Simulation summary

formula  symmetry  case  functional  remark  calculated direct band gap [eV]  measured
rutile GeO2  P42/mnm  -  HSE06 hybrid DFT  -  3.063  band gap 4.68 eV (rutile)
ScGaAl2N4  Pm  -  HSE06 hybrid DFT  -  4.504  -
Y<sub>3</sub>Sc<sub>4</sub>GaN<sub>8</sub>  Pm, No. 6  -  PW91  -  0.399  -
Ba2ZrPbO6  Fm-3m  -  HSEsol  -  3.933  -
cubic GeTe  Fm-3m, No. 225  -  HSE06 hybrid DFT  -  0.354  -
Mo4SSe7  Pm  -1% uniaxial strain along [100]  PBE0@PBE  -  2.387  -
TiSiO<sub>4</sub>  P2<sub>1</sub>, No. 4  on the lattice of GeSiO4  LDA+U  -  4.035  -
B<sub>2</sub>NP  P-6m2, No. 187  -  rSCAN  -  0.598  -
PbTiO<sub>3</sub>  R3m, No. 160  on the lattice of BaTiO3  DFT (PBE)  -  2.650  -
Ga<sub>2</sub>InB<sub>3</sub>N<sub>6</sub>  R3, No. 146  at 3 GPa  r2SCANh  -  2.995  -
Ge<sub>2</sub>SiN<sub>4</sub>  Cc, No. 9  -1.5% biaxial strain in the (010) plane  PBE0@PBE  -  4.956  -
BPO4  I222  +3% uniaxial strain along [100], other dimensions held  HSE06@PBE  -  7.903  -
Mg<sub>4</sub>HfTiO<sub>8</sub>  P222<sub>1</sub>, No. 17  +2.4% biaxial strain in the (001) plane  r2SCAN meta-GGA  -  4.082  -
CsCl-type CsBr  -  at 3 GPa  DFT-LDA  -  4.279  CsBr (Pm-3m) at ambient pressure: band gap 7.3 eV
matlockite-type BaFCl  -  -  GW (G0W0@PBEsol)  -  7.917  -
InGa<sub>2</sub>AlO<sub>6</sub>  Cm, No. 8  -  optB88-vdW  -  2.002  -
CdInAlO<sub>4</sub>  R3m, No. 160  +1.5% biaxial strain in the (0001) plane  PBE+D3(BJ)  -  1.216  -
Tl<sub>4</sub>PbTe<sub>3</sub>  I4/mcm, No. 140  +2.25% biaxial strain in the (001) plane, other dimensions held  PBE0  -  1.295  unstrained Tl4PbTe3 (tetragonal, I4/mcm): band gap 0.19 eV (single crystal, ellipsometry / UV-vis diffuse reflectance)
InAl<sub>5</sub>N<sub>6</sub>  P3m1, No. 156  at 10 GPa  HSE06@PBE  -  2.738  -
Y<sub>5</sub>Al<sub>3</sub>O<sub>12</sub>  P-1, No. 2  -  mBJ  -  6.346  -
YScInN3  Imm2  -  DFT (PBEsol)  -  1.470  -
BaCdSbF  P4/nmm, No. 129  -  DFT (PBEsol)  -  0.253  -
Ga3AlN4  P3m1  -0.8% uniaxial strain along [0001]  DFT (PBEsol)  -  2.375  Ga3AlN4 (alloy, P63mc): band gap 3.95 eV (film, 106 nm, 300 K, spectroscopic ellipsometry)
W<sub>2</sub>MoO<sub>9</sub>  Cmmm, No. 65  +2% biaxial strain in the (010) plane, other dimensions held  vdW-DF-cx  doubtful: the gap is so narrow that the bands may be crossed or inverted  0.836  -